First-principles data

Calculations on Mg3TaO4 (#65) (using the Mg3VO4 cell parameters) with r2SCAN yield an elastic Debye temperature of 626.3 K.
Calculations on MgZnS2 (#26) ([010] axis strained uniaxially by -3.6%) with HSE06 yield an electron effective mass of 0.24 electron masses.
With HSE06, we obtain for MgAg2SiTe4 (I-42m) (-1.5% uniaxial strain along [110], other dimensions held) a calculated band gap of 1.43 eV.
With HSE06+D3(BJ), we obtain for Hf3TaS2Te5Se (Pm) (-1.5% biaxial strain in the (010) plane) a volume of 24.4 Å³ per atom.
Calculations on FePtPdCu (#216) with r2SCAN+rVV10 yield a calculated band gap of 0.00 eV.
Calculations on Mg2Zn3S5 (Imm2) with MVS yield a hole mass (harmonic mean over directions) of 0.581 m_e.
Calculations on Fe2Ga3 (#164) with r2SCAN yield a bulk modulus of 109 GPa.
Calculations on WP (tungsten monophosphide) (#194) with rSCAN (remark: doubtful: it includes the strain energy of another functional's geometry) yield an energy relative to the Pnma structure of 672.3 meV/atom.
Calculations on Tl2NiCl5 (#107) with mTASK yield a magnetic moment of 0.12 μB per atom.
With r2SCAN, we obtain for Pt6Ga8Si (#148) a lattice constant a of 7.278 Å, a lattice constant c of 15.94 Å, a density of 11.97 g/cm³ and a mean distance to the nearest neighbour of 2.528 Å.
Calculations on PbSi5Se8 (C2/m) with r2SCAN+rVV10 yield a volume of 21.7 Å³ per atom.
Calculations on A15 Mo3Pt (under biaxial strain of +2% in the (001) plane) with MEAM (force field) yield a volume of 15.1 Å³ per atom. As measured, unstrained Mo3Pt (Pm-3n) has a volume of 15.50 Å³/atom (diffraction).
With EAM (force field), we obtain for Ta3W2Mo (#65) (under biaxial strain of +1% in the (100) plane) an energy relative to the unstrained cell of 3.919 meV/atom and a mean in-plane stress, positive in tension of 3.698 GPa.
With LDA, we obtain for tetradymite (Bi2Te2S) (#166) a calculated smallest direct gap of 0.232 eV. Measurements on it find a band gap of 0.22 eV (polycrystal, from the Seebeck coefficient against temperature).
With PBEsol, we obtain for Sr2BiI (R-3m) an elastic constant C13 of 15.15 GPa, an elastic constant C33 of 29.37 GPa, an elastic constant C44 of 14.77 GPa, a Poisson's ratio (Hill average) of 0.255, a longitudinal speed of sound in a polycrystal of 2.748 km/s and a transverse speed of sound in a polycrystal of 1.576 km/s.
With PBEsol, we obtain for MoPd4 (#139) a volume of 14.6 Å³ per atom.